NaLiTaNbO6 [R3] | DFT (LDA) | cell volume per atom: 11 Å³ per atom
HfWN2 [P4/mmm] | DFT-PBE | cell volume per atom: 11 Å³ per atom
Mn₃Tb₂Ge₅ [Ibam] | DFT-PBE | cell volume per atom: 17 Å³ per atom
Ni₅CoFeMn [Pmm2], (001) plane strained biaxially by +0.5% | MACE-MPA-0 (machine-learned potential) | cell volume per atom: 11 Å³ per atom
TiSi [Fm-3m] | DFT-PBEsol | cell volume per atom: 16 Å³ per atom
CuVI₂F [P2/m] | DFT (r2SCAN) | cell volume per atom: 24 Å³ per atom
Nb [Im-3m] | DFT (LDA) | cell volume per atom: 17 Å³ per atom [experiment: volume = 18.56 Å³/atom (diffraction)]
SnGeTe₂ [P4/mmm] | AM05 | cell volume per atom: 29 Å³ per atom
Si3Ge3N8 [Pm], -0.5% biaxial strain in the (001) plane | DFT-PBE | cell volume per atom: 12 Å³ per atom
Ti₃HfO₈ [Cmmm] | DFT-PBE | cell volume per atom: 11 Å³ per atom
RbHClF [Ima2] | DFT-PBEsol | cell volume per atom: 21 Å³ per atom
RuLaBa₂O₆ [R3̄], under an applied pressure of 1.5 GPa | DFT-PBE | cell volume per atom: 16 Å³ per atom [experiment: RuLaBa2O6 (P-1) at ambient pressure: volume = 15.59 Å³/atom (diffraction)]
NiSb [Cmcm] | PET-OMat-S (machine-learned potential) | cell volume per atom: 17 Å³ per atom [experiment: NiSb (P63/mmc): volume = 17.22 Å³/atom (diffraction)]
Al₄CuPt [P4/mmm], under an applied pressure of 2 GPa | PET-MAD-S 1.6 (machine-learned potential) | cell volume per atom: 16 Å³ per atom
SbSI [Pnma], [001] axis strained uniaxially by +1.5% | PBE+D3(BJ) | cell volume per atom: 29 Å³ per atom [experiment: unstrained SbSI (Pnma): volume = 29.73 Å³/atom (diffraction)]
orthorhombic perovskite TiBaO₃ | PET-OMat-S (machine-learned potential) | cell volume per atom: 14 Å³ per atom [experiment: volume = 12.87 Å³/atom (diffraction)]
tetragonal MoSrO₄, [001] axis strained uniaxially by +2% | PET-MAD-S 1.6 (machine-learned potential) | cell volume per atom: 15 Å³ per atom [experiment: unstrained MoSrO4 (I41/a): volume = 14.55 Å³/atom (diffraction)]
Ti₃Zr₄HfSi₈ [Pm], (001) plane strained biaxially by +1.5% | PET-MAD-S 1.6 (machine-learned potential) | cell volume per atom: 17 Å³ per atom
3R-TaS₂ | vdW-DF-cx | cell volume per atom: 19 Å³ per atom [experiment: TaS2 (Fmm2): volume = 35.06 Å³/atom (diffraction)]
antiperovskite ZnFe₃N | MACE-MPA-0 (machine-learned potential) | cell volume per atom: 11 Å³ per atom
InNaCs₂Cl₆ [P4/mmm], under an applied pressure of 8 GPa | DFT (LDA) | cell volume per atom: 23 Å³ per atom
Zr₃HfO₈ [I4̄2m] | PET-MAD-S 1.6 (machine-learned potential) | cell volume per atom: 11 Å³ per atom
Cr2CN [R-3m], spins ferromagnetic | DFT-PBE | cell volume per atom: 9 Å³ per atom
Ru₂GdGe₂ [I4/mmm] | PET-OMat-S (machine-learned potential) | cell volume per atom: 18 Å³ per atom
In2SeS [C2/m] | PET-OMat-S+D3(BJ) (machine-learned potential) | cell volume per atom: 28 Å³ per atom
SnPtSe₄ [P3̄m1] | r2SCAN+rVV10 (remark: doubtful: it relaxed to a cell whose proportions differ from the given one's by over 8%) | cell volume per atom: 24 Å³ per atom
L12 AuAg₃ [Pm3̄m] | DFT-PBEsol | cell volume per atom: 17 Å³ per atom
Mn₃Si [Pm3̄m] | DFT-PBEsol | cell volume per atom: 11 Å³ per atom [experiment: Mn3Si (Fm-3m): volume = 11.67 Å³/atom (diffraction)]
Ga₆P₅As [Cm] | GFN1-xTB (tight binding) | cell volume per atom: 24 Å³ per atom
Mo₃CrRb₂O₁₂ [R3̄m] | PBE+U | cell volume per atom: 15 Å³ per atom
Ti₂Pb₂P₃Cl₃ [P6̄m2] | DFT-PBE | cell volume per atom: 21 Å³ per atom
Ti₂CN [P3m1], [0001] axis strained uniaxially by +1.2% | GFN1-xTB (tight binding) | cell volume per atom: 10 Å³ per atom